DFT results

| Compound | Space group | Case | Theory | V/N [Å^3/atom] | experiment |
|---|---|---|---|---|---|
| Mo3Co3Al2 | R32, No. 155 | under an applied pressure of 4 GPa | r2SCAN | 13.0 | - |
| BaZnGe | P4/nmm | - | SevenNet-l3i5 (machine-learned potential) | 27.8 | BaZnGe (P63/mmc): volume 27.68 Å³/atom (diffraction) |
| InSiTe3 | P-31m, No. 162 | under uniaxial strain of -0.8% in the [1-100] direction | r2SCAN+D3(BJ) | 31.1 | - |
| AlN | Fm-3m, No. 225 | under an applied pressure of 10 GPa | AM05 | 8.0 | AlN (P63mc) at ambient pressure: volume 10.43 Å³/atom (diffraction) |
| Ba2AgCuSb2 | P-6m2 | - | HSE06 | 30.8 | - |
| InAl2P2Sb | I-4m2 | at 4 GPa | BEEF-vdW | 24.3 | - |
| CdY2Ag | P4/mmm, No. 123 | -1.2% (001) biaxial strain | optB86b-vdW | 24.3 | - |
| YSc5AlN7 | R3m, No. 160 | under uniaxial strain of -1% in the [1-100] direction | r2SCAN | 11.3 | - |
| YAg4Al | F-43m, No. 216 | - | r2SCAN | 19.4 | - |
| Cd3HgSb4AsP3 | Cm, No. 8 | - | SOGGA | 22.6 | - |
| Sr4Te3 | R-3m, No. 166 | under uniaxial strain of +2% in the [11-20] direction | r2SCAN | 41.9 | - |
| CdGaAsSe | R3m | - | HSE06 | 25.7 | - |
| Ba2AgCu | R3m, No. 160 | -3% (11-20) biaxial strain | r2SCAN+rVV10+SOC | 36.4 | - |
| Ta2Co | I4/mcm, No. 140 | - | EAM (force field) | 15.7 | volume 15.49 Å³/atom (diffraction) |
| alpha-cristobalite-like CO2 | - | - | PET-OMat-S (machine-learned potential) | 7.8 | CO2 (Pa-3): volume 14.82 Å³/atom (150 K, diffraction) |
| ScCu2AlO4 | P-3m1, No. 164 | - | PBEsol | 11.2 | - |